Crystal	Space group	System	observed	Method	Remark	Result
Al4AsP3	Pm	-	-	GGA-PBE	-	formation energy -0.31 eV/atom
LuH3O3	P63	Sr substituting for Lu, 1 in 4	-	GGA-PBEsol	-	lattice constant a 6.229 Å; lattice constant c 3.500 Å; mean distance from the doped site to its 15 nearest neighbours 2.634 Å; change in volume per atom 5.085 %
Zr₃Al	-	film, in (111) orientation,, about 8 Å thick, with Tl for the outermost Al	-	r²SCAN	-	computed band gap 0.00 eV
SnGeS₃	P2₁/c, monoclinic	two-dimensional crystal, 1 layer	bulk SnGeS3 (P21/c): band gap 2.23 eV	HSE	-	computed smallest direct gap 2.646 eV
Sc₃BiSb₄Se₄Te₈	-	two-dimensional crystal	-	MACE-MPA-0 (machine-learned potential)	-	energy of mixing from BiSbSeTe2 and ScSbSeTe2 as such sheets -2.441 meV/atom
InBr	Cmcm	Zn substituting for In, 1 in 12	-	GGA-PBE	-	lattice constant a 4.678 Å; lattice constant b 12.44 Å; lattice constant c 4.486 Å; mean distance from the doped site to its 5 nearest neighbours 3.029 Å; change in volume per atom -4.674 %
KFe2As2	I4/mmm	(101) surface, 7.2 Å film	-	GGA-PBE	-	density of states within about 0.2 eV of the Fermi level 0.723 states/eV per atom; spin polarisation near the Fermi level -47.11 %; largest spin moment on one atom 2.280 μB
rock salt lead(II) sulfide	-	(110) surface plane, 12.5 Å film	PbS (Fm-3m): ionisation energy 5 eV (photoemission threshold)	LDA	-	ionization energy 4.65 eV
alpha-NaFeO2	R-3m	As substituting for O, 1 in 14	-	LDA	not the ground state	density of states within about 0.4 eV of the Fermi level 0.365 states/eV per atom; spin polarisation near the Fermi level -60.72 %; net spin moment of the cell 30 μB; largest spin moment on one atom 4.047 μB
Ag₃In₂Sn	P4/mmm, tetragonal	Pb substitutional on In, 1 in 8	-	PBEsol+D3(BJ)	-	density of states within about 0.4 eV of the Fermi level 0.359 states/eV per atom
NaCl-type cadmium selenide	-	(001) surface plane, 17.0 Å film	-	PET-OMat-S (machine-learned potential)	-	surface energy 0.22 J/m2
ZrTiN₂	P4/mmm, tetragonal	-	-	GGA-PBE	-	volume 11.0 Å³/atom
AgIn₂	-	film, in (101) orientation,, about 9 Å thick, with Mg for the outermost In	-	revPBE+SOC	doubtful	density of states within about 0.2 eV of the Fermi level 0.346 states/eV per atom
B2 PdCu	-	-	-	LDA	-	mean Fermi velocity 3.766 10⁵ m/s
Ba3CdFe2O6	C2/m	-	-	GGA-PBE	-	net magnetic moment 0.57 μB/atom
MgSiN₂ (magnesium silicon nitride)	R3̄m, rhombohedral	(112̄0) surface plane, 7.1 Å film	MgSiN2 (Pna21): smallest direct gap 6.35 eV (film, optical transmittance)	LDA	-	computed smallest direct gap 1.374 eV
RuCo₃Ni₂	Pmmm, orthorhombic	(110) surface plane, 6.1 Å film	-	GGA-PBEsol	-	mean distance to the nearest neighbour 2.426 Å; distance between the film's outermost nuclei 4.056 Å; shortest distance between two atoms 2.388 Å
Zn₂PBr	P3m1, trigonal	two-dimensional crystal, 3 layers	-	PBE+D3(BJ)	-	cleavage energy 0.33 J/m2
NaTaO₃ (sodium tantalum oxide)	R3̄, rhombohedral	-	NaTaO3 (Pnma): volume 12.54 Å³/atom (diffraction)	MACE-MPA-0+D3(BJ) (machine-learned potential)	-	volume 13.0 Å³/atom
Zn₂SSe	P6₃mc, hexagonal	(101̄0) surface plane, 3.4 Å film	-	GGA-PBE	-	mean distance to the nearest neighbour 2.295 Å; distance between the film's outermost nuclei 2.942 Å; shortest distance between two atoms 2.258 Å
α-vanadium(V) oxide	Pmmn, orthorhombic	-	volume 12.65 Å³/atom (diffraction)	r2SCAN+rVV10	-	volume 12.3 Å³/atom
MgCdS₂	P3m1, trigonal	-	-	PBE0@PBE	-	computed band gap 3.55 eV
GeBi₂Te₄	-	Pb substitutional on Bi in a sheet, under +1% of biaxial strain in its plane, 1 in 8	-	PW91	doubtful: the k-mesh, or the interpolation on it, may be too coarse	work function 5.28 eV
Na₆Cl₅Br	C2/m, monoclinic	neutral Cl vacancy (site 1 of 3), 36-atom cell	-	GGA-PBEsol	-	mean outward shift of the defect site's first shell of neighbours 0.006 Å; largest shift of a host atom 0.027 Å
InGaAl2P3As	Cm	-	-	GFN1-xTB (tight binding)	-	volume 22.7 Å³/atom
Ba3ZrTi2O9	Cmm2	N substituting for O (next to 2 Ti), 1 in 18	-	GGA-PBEsol	-	lattice constant a 5.706 Å; lattice constant b 17.09 Å; lattice constant c 4.188 Å; mean distance from the doped site to its 2 nearest neighbours 2.030 Å; change in volume per atom 0.840 %
RhCo	P6̄m2, hexagonal	-	-	revPBE	doubtful: it includes the strain energy of another functional's geometry	formation energy 0.03 eV/atom
HfZrCl₈	P2, monoclinic	-	-	PET-MAD-S 1.6+D3(BJ) (machine-learned potential)	-	formation energy -2.16 eV/atom
TiTa₂NbO₈	C2/m, monoclinic	-	-	GGA-PBE	-	density 7.426 g/cm³; mean distance to the nearest neighbour 2.033 Å; lattice constant a 9.735 Å; lattice constant b 5.960 Å; lattice constant c 4.861 Å; β of the conventional cell 90.61 °
ThCu₂Si₂	I4/mmm, tetragonal	(100) surface plane, 4.1 Å film	-	LDA	doubtful	density of states within about 0.2 eV of the Fermi level 0.627 states/eV per atom
In₂BPSb₂	P3m1, trigonal	-	-	PBE+D3(BJ)	-	density of states within about 0.2 eV of the Fermi level 0.138 states/eV per atom
fcc copper	-	(111) surface plane, 10.3 Å film	work function 4.86 eV (single crystal, (111) face, photoelectric)	GGA-PBE	-	work function 4.80 eV